Calculated properties

Crystal & Space group & System & measured & Method & Remark & Result \\
\hline
Na6ZnAlSn & Cm & 1 + 1 superlattice & - & DFT (r2SCAN) & - & density of states within about 0.4 eV of the Fermi level 0.298 states/eV per atom \\
ordered Hf0.5Ti0.5Si0.5Ge0.5 & Pmmm & 1 + 1 superlattice & - & r2SCAN+rVV10 & - & volume 17 Å³ per atom \\
SnBiSbTe4 & - & sheet, two layers, parallel, Te over a deeper Te & - & r2SCAN+rVV10 & doubtful & electron affinity 4.5 eV \\
ScInAlN3 & Imm2 & - & - & PET-MAD-S 1.6+D3(BJ) (machine-learned potential) & - & volume 11 Å³ per atom \\
ordered SnPbS0.5Se1.5 & Pm & 2 + 2 superlattice & - & hybrid DFT (HSE06) & - & theoretical band gap 0.8 eV \\
MoNiCuAl & Pmmm & - & - & PET-OMat-S (machine-learned potential) & - & energy of formation 0.0 eV per atom \\
HgAlGaS4 & P2 & 2 + 2 superlattice & - & MACE-MPA-0 (machine-learned potential) & - & energy of formation -0.7 eV per atom \\
HfSTe & - & freestanding sheet, two layers, parallel, S over S & - & PBE+D3(BJ) & doubtful & work function 4.6 eV \\
VS2 & - & freestanding sheet, two layers, turned 180°, S over a hollow & - & DFT-LDA & - & density of states within about 0.2 eV of the Fermi level 0.948 states/eV per atom; spin polarisation near the Fermi level -3.29 %; largest spin moment on one atom 0.090 μB \\
SnSb2Te4 & - & sheet & - & PET-OMAD-S (machine-learned potential) & doubtful: it includes the strain energy of another functional's geometry & energy of formation -0.1 eV per atom \\
ordered YTa0.5Nb0.5O4 & P1 & 1 + 1 superlattice & - & DFT (PBE) & - & volume 12 Å³ per atom \\
Fe2Sb2PS & Pm & - & - & PET-OMat-S (machine-learned potential) & - & energy of formation -0.2 eV per atom \\
In2MnNi & P4/mmm & - & - & DFT (PBE) & - & volume 17 Å³ per atom \\
W4GeSi7 & Imm2 & - & - & DFT (PBEsol) & - & volume 14 Å³ per atom \\
VWFe4Al2 & P4/mmm & 1 + 1 superlattice & - & PET-OMat-S (machine-learned potential) & - & volume 12 Å³ per atom \\
HgZnSiSe2S2 & P-4 & 2 + 2 superlattice & - & DFT (PBEsol) & - & hole mass (harmonic mean over directions) 0.578 m_e \\
VSSe & - & freestanding sheet & - & PET-OMat-S (machine-learned potential) & doubtful: it includes the strain energy of another functional's geometry & energy of formation -0.8 eV per atom \\
ordered TiTa0.5Nb0.5Ru2 & P4/mmm & 2 + 2 superlattice & - & DFT (PBEsol) & - & energy of formation -0.5 eV per atom \\
3C-GaP & - & - & volume = 20.24 Å³/atom (diffraction) & DFT (PBE) & - & volume 21 Å³ per atom \\
Cd2AsI & - & freestanding sheet, two layers, parallel, I over a hollow & - & rSCAN & doubtful & ionization potential 4.4 eV \\
In3PAsSb & Imm2 & - & - & r2SCAN+D3(BJ) & doubtful: it includes the strain energy of another functional's geometry & energy of formation -0.3 eV per atom \\
ordered In0.5Ga0.5AlO3 & Cm & 1 + 1 superlattice & - & DFT (PBEsol) & - & hole mass (harmonic mean over directions) 3.220 m_e \\
LaScTa2O8 & I-4 & - & - & DFT (PBEsol) & - & energy of formation -3.2 eV per atom \\
Sn2CSi & P-4m2 & - & - & PET-OMAD-S (machine-learned potential) & - & volume 21 Å³ per atom \\